BaNdSn2S6 (Pmc21): calculated and measured properties

### Volume
| source | value | notes |
|---|---|---|
| r2SCAN | 24.44 Å³/atom | calculated |
| experiment | 23.46 Å³/atom | 153 K, diffraction |